DFT results

Crystal  Space group  expt.  Theory  Remark  Highest-frequency Γ mode without LO–TO splitting [cm^-1]
Ta3N5  Cmcm  Ta3N5 (orthorhombic Ta3N5, Cmcm): highest zone-centre phonon = 910 cm⁻¹ (film, 300 K, Raman spectroscopy)  BLYP  without LO-TO splitting  845